Calculated properties

Formula; Space group; System; Method; Remark; Result; experiment
ordered Mg0.5Zn0.5S; #115; -; RPA on RPBE's orbitals, for r²SCAN+rVV10's lowest face; -; surface energy γ (RPA) 0.65 J/m^2; -
TbKS2; #166; -; DFT (r2SCAN); -; average electron effective mass 0.55 m0; -
Zn2Na2S3; #14; -; DFT (r2SCAN); -; "volumetric mass density 3.04 g/cm³; energy relative to competing phases 51 meV per atom; cohesive energy 3.07 eV/atom"; -
HgAg2Ca6(110); #71; -; DFT (r2SCAN); -; specific surface energy 0.57 J/m^2; -
Sr2ScWO6; R-3; -; r²SCAN+U; -; "shear modulus μ 48 GPa; Young's modulus 132 GPa"; -
Mo9NiSi6; I-42m; (111) surface, no spin; DFT (r2SCAN); -; specific surface energy 2.47 J/m^2; -
Al7Cu5Sr; #44; -; DFT (r2SCAN); -; average energy of a set of vacancies 1.14 eV; -
GaCo3; #194; -; DFT (r2SCAN); -; minimum site-exchange energy of two unlike atoms 0.04 eV; -
ReNb(010); #65; -; DFT (r2SCAN); -; work function 4.64 eV; -
MgZn4S5; Cmc21; -; DFT (r2SCAN); -; mean atomic volume 20.2 Å3/atom; -
ordered ZnSe0.8S0.2; #82; -; hybrid DFT (HSE06); -; calculated E_gap 2.64 eV; ZnSe0.8S0.2 (P63mc): band gap = 2.84 eV (nanostructure, UV-vis absorption edge)
rhombohedral C60 polymer (C); -; Al(C) center; r²SCAN+rVV10, against HSE06's band edges; -; "acceptor ionization energy 0.99 eV; deepest defect energy level (above the VBM or below the CBM, whichever is closer) 0.33 eV"; -
V2Lu2O7; #2; -; r²SCAN+U; -; "volumetric mass density 6.10 g/cm³; energy relative to competing phases 58 meV per atom"; -
LiFe2F6; P42nm; -; r²SCAN+U; -; formation energy per atom -2.74 eV/atom; -
ordered Ta0.5Nb0.5Al3(101); #123; -; DFT (r2SCAN); -; specific surface energy 2.07 J/m^2; -
AgTe3; Im-3m; -; r²SCAN+rVV10; -; mean atomic volume 28.0 Å3/atom; AgTe3 (R3m): volume = 28.44 Å³/atom (diffraction)
scheelite-type HfGeO4; -; -; a fit to the RPA's screening (on r²SCAN's bands); -; inverse range of the dielectric screening 1.52 Å⁻¹; -
ZrGd2O5; #63; N(i) center; DFT (r2SCAN); -; "interstitial nitrogen binding energy -3.06 eV; volume change on inserting one N atom 2.9 Å^3; Δμ_tot of the cell upon incorporation of a single N atom 1 Bohr magnetons"; -
Al2GaP3; #9; -; DFT (r2SCAN); -; calculated E_gap 1.92 eV; -
Cd4Zr3(001); #139; -; RPBE; on the first side of (001), next to Cd; E_ads(dissociated H2O, adjacent fragments, RPBE) 0.30 eV; -
V7Ti4NiO28; #146; -; hybrid DFT (HSE06); -; calculated E_gap 2.34 eV; -
Nb5K2O9(100); #123; -; DFT (r2SCAN); -; specific surface energy 1.13 J/m^2; -
Al2Ca3Ge2; #71; -; DFT (r2SCAN); -; formation energy per atom -0.61 eV/atom; -
RuCoSrO5; #15; -; r²SCAN+U; -; "volumetric mass density 5.29 g/cm³; energy relative to competing phases 37 meV per atom"; -